Simulation summary

[r2SCAN+rVV10] RuI2F4 (P-1, no. 2): mass per unit volume = 5.21 g/cc, E_compound − E_competing phases = 42 meV per atom, cohesive energy of the solid = 3.23 eV per atom
[r2SCAN meta-GGA] Mn3Co6Ge2Si (Immm): magnetic moment = 1.3 μ_B/atom
[r2SCAN meta-GGA] ZrTaC2 (P63/mmc, no. 194): calculated energy band gap = 0.0 eV
[r2SCAN+U] NaNiO2 (C2/c, no. 15): current spin polarization P (maximized over direction) = 0.0 %, largest altermagnetic band splitting = 0.00 eV, average altermagnetic spin splitting = 0.000 eV, energy by which the lowest altermagnetic ordering is favored over its best non-AM competitor = -1.0 meV per magnetic atom
[r2SCAN+rVV10] K2ThCl6 (I4/mmm, no. 139): calculated minimum vertical gap between the valence and conduction bands = 4.56 eV
[r2SCAN meta-GGA] YPtIn4 (Cmcm, no. 63): formation enthalpy = -0.6 eV per atom
[DFT (PBEsol)] LiPd2 (Fd-3m, no. 227): mass per unit volume = 7.52 g/cc, electronic density of states at the Fermi level N(EF) = 0.47 per eV per atom
[optB86b-vdW] LuOBr (P4/nmm, no. 129): volume = 20 Å³ per atom; vs measured: volume = 19.73 Å³/atom (293 K, diffraction)
[r2SCAN meta-GGA] CsCl-type GdCd (Pm-3m): volume = 27 Å³ per atom
[r2SCAN meta-GGA] CaGeO3 (R-3c): formation enthalpy = -2.5 eV per atom; vs measured: CaGeO3 (triclinic, P-1): formation enthalpy = -1285.3 kJ/mol (298 K)
[r2SCAN+U+rVV10] NiInCl3 (P4/mbm, no. 127): maximum local magnetic moment = 1.63 μ_B, magnetization = 0.00 T, energy gain of the FM state over the most stable alternative spin configuration = -132 meV per magnetic atom
[HSE06 hybrid DFT] MnF4 (I41/a, no. 88): calculated minimum vertical gap between the valence and conduction bands = 4.36 eV, mass per unit volume = 3.28 g/cc
[HSE06 hybrid DFT] ScAlN2 (R-3m, no. 166): magnetic moment = 0.0 μ_B/atom
[r2SCAN+rVV10] CsOsWO6 (Imma, no. 74): volume = 15 Å³ per atom
[r2SCAN+D4] HgBrCl (Pnma): formation enthalpy = -0.7 eV per atom
[r2SCAN meta-GGA] Mn9Pd10Pb (P4/m, no. 83): mass per unit volume = 9.60 g/cc, E_compound − E_competing phases = 53 meV per atom, cohesive energy of the solid = 4.11 eV per atom, electronic density of states at the Fermi level N(EF) = 0.35 per eV per atom
[r2SCAN+rVV10] RbFeTe2 (I-4m2, no. 119): mass per unit volume = 5.00 g/cc, E_compound − E_competing phases = 71 meV per atom, cohesive energy of the solid = 3.25 eV per atom
[r2SCAN+rVV10] Sn9Si16O30S20 (C2): modulus of rigidity = 16.8 GPa, E = 43.1 GPa
[DFT (PBE)] Zr2Mn (I4/mcm, no. 140): formation enthalpy = 0.0 eV per atom
[HSE06 hybrid DFT] PbB2O3F2 (P31m, no. 157): magnetic moment = 0.0 μ_B/atom
[r2SCAN meta-GGA] FeCo2PdN (P4/mmm, no. 123): maximum local magnetic moment = 2.83 μ_B, magnetization = 1.40 T, Fermi-level spin polarization magnitude = 75 %, energy gain of the FM state over the most stable alternative spin configuration = 84 meV per magnetic atom
[r2SCAN meta-GGA] Zr5CuAs3 (P63/mcm): mass per unit volume = 7.52 g/cc, E_compound − E_competing phases = 65 meV per atom, cohesive energy of the solid = 5.52 eV per atom, electronic density of states at the Fermi level N(EF) = 0.46 per eV per atom
[r2SCAN+D4] Al2Si3O8(OH)2 (P1): calculated monolayer Eg,dir − Eg = 0.01 eV, monolayer ionization potential = 8.14 eV, vacuum-level shift from one side of a freestanding layer to the other = 0.89 eV, calculated Eg(monolayer) − Eg(bulk) = 0.31 eV, areal magnetization of an isolated monolayer = 0 μB per nm²
[r2SCAN meta-GGA] Li2EuYO4 (P21, no. 4) (remark: the magnetic order is undecided): magnetic moment = 0.8 μ_B/atom
[r2SCAN+U+rVV10] BaCoO2 (P3121, no. 152): maximum local magnetic moment = 2.37 μ_B, magnetization = 0.00 T, energy gain of the FM state over the most stable alternative spin configuration = -76 meV per magnetic atom
[r2SCAN meta-GGA] NiPd2Zn (P4/mmm, no. 123): volume = 13 Å³ per atom
[r2SCAN+D4] SbAs3Te2S4 (P21, no. 4): mass per unit volume = 4.37 g/cc
[r2SCAN+rVV10] InGaSe2 (Pm, no. 6): calculated minimum vertical gap between the valence and conduction bands = 0.98 eV
[r2SCAN meta-GGA] CsTlO2 (P63/mmc): magnetic moment = 0.0 μ_B/atom
[r2SCAN meta-GGA] Th3Ir2AuAl3 (P-62m), no spin: K0 = 130 GPa
[r2SCAN meta-GGA] TmAg4Al (R3m, no. 160): formation enthalpy = -0.2 eV per atom
[r2SCAN+U] K5Ni2F11 (P4mm, no. 99): formation enthalpy = -2.5 eV per atom